First-principles data

Mo (space group Im-3m) / optB86b-vdW / electronic density of states near the Fermi level (within about 0.2 eV) 0.626 states/eV per atom / average vF 7.954 10⁵ m/s / polycrystalline shear modulus in the Voigt-Reuss-Hill approximation 123.3 GPa / modulus of elasticity (Hill average) 321.6 GPa / C11 482.1 GPa / C12 169.7 GPa; vs experiment: shear modulus 116 GPa (bcc), Young's modulus 324 GPa (bcc, 298 K), C11 465 GPa (body-centered cubic, quoted earlier experiment), C12 176 GPa (single crystal, 293 K, ultrasonic)
ordered Ca0.5Sr0.5TiO3 (space group P4/mmm) / PET-OMAD-S (machine-learned potential) (remark: without LO-TO splitting) / highest optical phonon frequency at Γ 818 cm-1
H2InTiO4 (space group Pm) / DFT-PBE / density ρ 4.916 g/cc / nearest-neighbor distance averaged over all atoms 1.431 Å / lattice parameter along the a axis 4.634 Å / lattice parameter b 3.170 Å / c lattice constant 5.259 Å / ∠(a, c) of the conventional cell 90.37 °
LiVNBr (space group P-6m2) / DFT (LDA) / net spin moment 0.09 Bohr magnetons per atom
2H-copper indium oxide, +2.4% equibiaxial strain in (0001) / r2SCAN+D3(BJ) / cell volume per atom 14.0 Å³/atom; vs experiment: unstrained CuInO2 (R-3m): volume 13.60 Å³/atom (diffraction)
CuS2 (space group Pa-3), started as Pbca / PBE+D3(BJ) / electronic density of states near the Fermi level (within about 0.4 eV) 0.482 states/eV per atom / relative total energy (Pa-3 phase taken as zero) -1.55 meV/atom
Co6AgNi intermetallic (space group P-6m2) / EAM (force field) / C44 54.46 GPa / Poisson's ratio νH in the Hill approximation 0.350 / polycrystalline longitudinal sound velocity 5.130 km s⁻¹ / S-wave velocity of the polycrystalline material 2.462 km s⁻¹ / elastic-constant Debye temperature TD 360.2 K
lithium hydroxide (space group P4/nmm), (001) in-plane biaxial strain of +2%, no out-of-plane cell relaxation / r2SCAN+D4 / CBM effective mass 0.66 m₀
ordered InP0.5As0.5 (space group P-4m2), +2% [001] uniaxial strain / DFT-PBE (remark: without LO-TO splitting) / highest optical phonon frequency at Γ 280 cm-1
rhodium triantimonide (space group Im-3), (001) in-plane biaxial strain of +2.4%, no out-of-plane cell relaxation / DFT (LDA) / strain energy 20.96 meV/atom / average in-plane stress (tensile positive) 5.484 GPa
hafnium tungsten oxide HfWO5 (space group I4mm) / AM05 / heat of formation -2.64 eV per atom
zirconium oxide Zr3O (space group R-3c) / PET-MAD-S 1.6 (machine-learned potential) / cell volume per atom 18.0 Å³/atom; vs experiment: volume 17.83 Å³/atom (diffraction)
Zr3Au intermetallic (space group Pm-3n), in the Ta3Au lattice / DFT-PBE / nearest-neighbor distance averaged over all atoms 2.697 Å / mean bond length between the Zr site and its 14 nearest neighbours 3.044 Å
ordered Sn0.5Ge2.5N4 (space group Pm) / PET-MAD-S 1.6 (machine-learned potential) / elastic-constant Debye temperature TD 502.9 K
B1 cadmium selenide, NaCl-type starting structure / SevenNet-0 (machine-learned potential) (remark: doubtful: it includes the strain energy of another functional's geometry) / heat of formation -0.47 eV per atom; vs experiment: CdSe (α, P63mc): formation enthalpy -146.8 kJ/mol (298.15 K, Knudsen/torsion effusion)
GeSc2Te4, two-dimensional crystal, biaxial in-plane strain ε = -1.2% / rev-vdW-DF2 / strain energy 2.758 meV/atom / avg. in-plane σ2D (tension > 0) -1.482 N/m
C5Si (space group P3m1) / non-SCC DFTB+LJ (tight binding) / computed Eg 4.84 eV
B1 lanthanum arsenide, -3.6% equibiaxial strain in (001) / PBE+D3(BJ) (remark: without LO-TO splitting) / highest optical phonon frequency at Γ 179 cm-1
MoSTe (space group R3m), under an applied pressure of 1 GPa / PBE+D3(BJ) (remark: without LO-TO splitting) / highest optical phonon frequency at Γ 417 cm-1
Cd3Bi2 intermetallic (space group Pn-3m) / DFT-PBEsol / density ρ 7.671 g/cc / nearest-neighbor distance averaged over all atoms 2.983 Å / lattice parameter along the a axis 6.889 Å / mean bond length between the Bi site and its 6 nearest neighbours 2.983 Å
HfGeSiO6 (space group P2) / DFT-PBE (remark: doubtful) / directional harmonic mean hole mass ⟨1/mh*⟩⁻¹ 2.671 m₀
Y3In2Al2GaN8 (space group Cm), +1.2% [100] uniaxial strain / DFT (LDA) / directional harmonic mean hole mass ⟨1/mh*⟩⁻¹ 1.095 m₀
Ge2SbScTe5 (space group P3m1), +2% [1-100] uniaxial strain / GLLB-SC / computed Eg 0.65 eV
W2NbGeSi5 (space group I4mm) / PET-MAD-S 1.6 (machine-learned potential) / cell volume per atom 14.0 Å³/atom